Calculated properties

Task: estimate the PET-MAD-S 1.6+D3(BJ) (machine-learned potential) result for LuNa<sub>3</sub>Cl<sub>6</sub> in R3.
Answer: shear modulus (VRH average) 9.98 GPa, Hill-averaged Young's modulus 26.22 GPa, elastic stiffness constant C<sub>11</sub> 34.43 GPa, elastic stiffness constant C<sub>12</sub> 16.14 GPa, elastic stiffness constant C<sub>13</sub> 18.62 GPa and elastic stiffness constant C<sub>33</sub> 35.20 GPa

Task: estimate the r²SCAN result for Cu<sub>4</sub>Ca<sub>2</sub>SeO<sub>3</sub> in Cm.
Answer: formation energy -1.2 eV atom⁻¹

Task: estimate the GGA-PBEsol result for HgMg<sub>5</sub>O<sub>6</sub> in C2/m.
Answer: formation energy -2.3 eV atom⁻¹

Q: What does r²SCAN+rVV10 give for AgTaTiC in R3m?
A: The volume is 14 Å3/atom.

Task: estimate the r²SCAN result for PbGaIO<sub>6</sub> in P312 (biaxially strained by +1% in the (0001) plane, cell otherwise fixed).
Answer: lowest optical-branch frequency at the BZ center (negative for an imaginary mode) 73.86 1/cm, average high-frequency dielectric constant 4.139 and long-wavelength refractive index n<sub>∞</sub> averaged over polarisation directions 2.034

Task: estimate the GGA-PBEsol result for Ru<sub>2</sub>SrO<sub>6</sub> in P-31m.
Answer: volume 13 Å3/atom

Task: estimate the GGA-PBEsol result for AlIn<sub>3</sub>Se<sub>6</sub> in R3 (biaxially strained by +1.5% in the (0001) plane, cell otherwise fixed).
Answer: average DOS within approximately ±0.2 eV of the Fermi level 0.133 states/eV per atom, energy difference ΔE with respect to the unstrained lattice 5.460 meV per atom and direction-averaged in-plane stress σ<sub>ip</sub> (positive for tension) 2.337 GPa

Q: What does rVV10 give for Sn<sub>3</sub>TeSe<sub>5</sub> in R3 (under biaxial strain of +1.5% in the (0001) plane)?
A: The volume is 28 Å3/atom.

Q: What does ωB97X give for Ga<sub>3</sub>InO<sub>6</sub> in R-3 (lattice fixed to that of InAl<sub>3</sub>O<sub>6</sub>)?
A: The calculated band gap is 9.8 eV.
Measurements on In0.5Ga1.5O3 (alloy, monoclinic beta-Ga2O3 type (dominant), C2/m) find a band gap of 4.55 eV (film).

Task: estimate the r²SCAN+D3(BJ)-ATM result for K<sub>3</sub>Rb<sub>3</sub>OTe<sub>2</sub> in Fmm2.
Answer: static relative permittivity 9

Task: estimate the r²SCAN result for In<sub>2</sub>BP<sub>3</sub> in I-4m2 (under biaxial strain of -1.5% in the (001) plane).
Answer: ε<sub>zz</sub> (z normal to the (001) plane) 1.128 %

Task: estimate the r²SCAN result for TaLaPO in P4/nmm.
Answer: formation energy -2.2 eV atom⁻¹

Q: What does vdW-DF2 give for GaIn<sub>2</sub>P<sub>3</sub> in I-4m2 (biaxially strained by -2.25% in the (001) plane, cell otherwise fixed)?
A: The calculated minimum direct energy gap is 0.219 eV.

Task: estimate the r²SCAN result for lutetium tantalate in I-4m2.
Answer: calculated minimum direct energy gap 3.437 eV

Task: estimate the LDA result for AlCo<sub>2</sub>Ta in Fm-3m (under biaxial strain of -2.25% in the (001) plane) (remark: doubtful).
Answer: volume 12 Å3/atom

Q: What does HSE06 give for GeSeH<sub>2</sub> in Cm (lattice fixed to that of GeSH<sub>2</sub>)?
A: The calculated band gap is 2.3 eV.